SnPb₃Mg₂S₆ [P3m1, trigonal]
functional: DFT-PBE
calculated gap between filled and empty levels: 0.086 eV

ordered Ga₀.₅Al₀.₅Te [P3m1, trigonal], isolated sheet, layer number N = 1
functional: r2SCAN+D3(BJ)
mean distance to the nearest neighbour: 2.572 Å
height between the outermost atoms: 5.000 Å
lattice constant a: 4.072 Å

Sn₃ZrS₈ [R3̄m, rhombohedral], Sb-for-S substitution (next to 2 Sn and 1 Zr), 3.12% Sb doping
functional: HSEsol
remark: doubtful: the k-mesh, or the interpolation on it, may be too coarse
calculated widest gap near the Fermi level: 0.399 eV
calculated gap between filled and empty levels: 0.249 eV
net spin moment of the cell: 1 μB
largest spin moment on one atom: 0.382 μB

Nb₂CS₂, N-for-C substitution in a sheet, 25% N doping
functional: DFT (r2SCAN)
density of states within about 0.4 eV of the Fermi level: 0.245 states/eV per atom

AuSrSi₃ [I4mm, tetragonal], neutral Si vacancy (4-fold site), +0.75% biaxial strain in the (001) plane of the ordered structure, 25-atom supercell
functional: DFT-PBEsol
mean outward shift of the defect site's first shell of neighbours: 0.084 Å
largest shift of a host atom: 0.093 Å

Sn₃CuO₄ [P4mm, tetragonal], Ag-for-Sn substitution (site 3 of 3), sublattice concentration 1/12
functional: rev-vdW-DF2
lattice constant a: 3.854 Å
lattice constant c: 8.699 Å
mean distance from the doped site to its 4 nearest neighbours: 2.465 Å
change in volume per atom: -3.058 %

ordered Ge₀.₂₅Si₀.₇₅ [P3m1, trigonal], As-for-Si substitution (site 5 of 9), sublattice concentration 1/27
functional: DFT-PBEsol
remark: doubtful: it includes the strain energy of another functional's geometry
substitution energy: 0.52 eV

ordered Hf₀.₅Ti₀.₅O₂ (100) [P4̄2₁m, tetragonal], 4.8 Å thick layer
functional: DFT-PBE
mean distance to the nearest neighbour: 1.867 Å
distance between the film's outermost nuclei: 4.308 Å
shortest distance between two atoms: 1.824 Å

GeSi₅ (100) [I4̄m2, tetragonal], 5.9 Å thick hydrogen-passivated film
functional: DFT-PBE
ionization potential: 4.83 eV

WCu₂S₂Se₂ [Cmm2, orthorhombic]
functional: PET-MAD-S 1.6+D3(BJ) (machine-learned potential)
volume: 22.7 Å³ per atom

LiBGeO₄ (100) [I4̄, tetragonal], 9.1 Å thick layer
functional: DFT-PBE
mean distance to the nearest neighbour: 1.578 Å
distance between the film's outermost nuclei: 8.215 Å
shortest distance between two atoms: 1.451 Å

Al₃ScO₆ [R3, rhombohedral], neutral Al vacancy (site 2 of 3), periodic cell with 40 atoms
functional: DFT-PBE
calculated widest gap near the Fermi level: 4.882 eV
calculated gap between filled and empty levels: 0.000 eV

ordered Ba₀.₅Sr₀.₂₅Ca₀.₂₅TiO₃ [Imm2, orthorhombic]
functional: DFT (LDA)
calculated band gap: 1.92 eV

HfZrC2 [R-3m], (10-10) surface, 4.7 Å film
functional: DFT-PBEsol
mean distance to the nearest neighbour: 2.152 Å
distance between the film's outermost nuclei: 3.466 Å
shortest distance between two atoms: 2.133 Å

ordered W₀.₅Mo₀.₅S₂ [Pm, monoclinic], isolated sheet, 2L
functional: HSE06@PBE
calculated smallest direct gap: 2.192 eV
lab value: bulk W0.5Mo0.5S2 (alloy, 2H, P63/mmc): smallest direct gap = 1.94 eV (80 K, reflectance spectroscopy)

AlInMnO₄ [Imma, orthorhombic]
functional: DFT-PBEsol
remark: not the ground state
largest spin moment on one atom: 4.384 μB

ordered Zr₀.₅Ti₀.₅O₂ (001) [P2/c, monoclinic], 5.1 Å thick layer
functional: PBE+U
surface energy: 1.06 J/m²

AlGa₂As₃ [P3m1, trigonal]
functional: DFT (r2SCAN)
lattice constant a: 4.012 Å
lattice constant c: 9.811 Å

PdPtSi₂ [P2₁/m, monoclinic]
functional: vdW-DF-cx
remark: doubtful: it includes the strain energy of another functional's geometry
energy of formation: -0.59 eV per atom

Ca2ZnSn [Amm2]
functional: DFT-PBE
energy of formation: -0.46 eV per atom

Al₂Ga₃InN₆ [P3m1, trigonal], C-for-N substitution (site 3 of 6), sublattice concentration 1/18
functional: DFT-PBEsol
remark: doubtful: the moment doesn't fit the electron count, so bands are partly filled on this k-mesh
net spin moment of the cell: 0.750 μB
largest spin moment on one atom: 0.125 μB

CoMn (112̄0) [P6̄m2, hexagonal], 6.1 Å thick layer
functional: WC
remark: doubtful
work function: 3.65 eV

AlB2N3 [Imm2], (100) surface, 8.2 Å film
functional: DFT-PBE
surface energy: 1.64 J/m²

rhombohedral WS₂, isolated sheet, 4L
functional: PBE+D3(BJ)
remark: doubtful
ionization potential: 4.90 eV
lab value: WS2 (R3m): ionisation energy = 5.74 eV (film, 1 layer)

PdPt [P4/nmm], (100) surface, 5.5 Å film
functional: DFT (r2SCAN)
density of states within about 0.2 eV of the Fermi level: 1.831 states/eV per atom

half-Heusler PtTiGe, Bi-for-Ge substitution, sublattice concentration 1/8
functional: DFT (LDA)
remark: doubtful
net spin moment of the cell: 0.002 μB
largest spin moment on one atom: 0.000 μB

AlYO₃ [Imma, orthorhombic]
functional: DFT-PBE
calculated widest gap near the Fermi level: 4.388 eV
calculated gap between filled and empty levels: 4.388 eV

ordered Mg₀.₄Zn₀.₆O [Imm2, orthorhombic]
functional: DFT-PBEsol
lattice constant a: 3.233 Å
lattice constant b: 16.09 Å
lattice constant c: 4.560 Å

HfPdBi [I4mm]
functional: r2SCAN+SOC
density of states within about 0.2 eV of the Fermi level: 0.468 states/eV per atom
mean Fermi velocity: 5.239 10⁵ m/s

ordered Al₀.₂₅Ga₀.₇₅N [P3m1, trigonal], O-for-N substitution (site 4 of 4), sublattice concentration 1/16
functional: PBE+D3(BJ)
calculated widest gap near the Fermi level: 2.082 eV
calculated gap between filled and empty levels: 0.000 eV
lab value: Al0.25Ga0.75N (alloy): optical gap = 4.2 eV (film, nanostructure, 10 K, approximate absorption edge, waveguide layer in GaN quantum dot heterostructure, photoluminescence excitation)

GeSb₂Te₄ [R3m, rhombohedral], isolated sheet, 2L
functional: rev-vdW-DF2
remark: doubtful
work function: 5.28 eV

In3Al2PAs4 [Cm], neutral P-on-As antisite (next to 4 In), 30-atom cell
functional: DFT-PBEsol
calculated widest gap near the Fermi level: 0.483 eV
calculated gap between filled and empty levels: 0.483 eV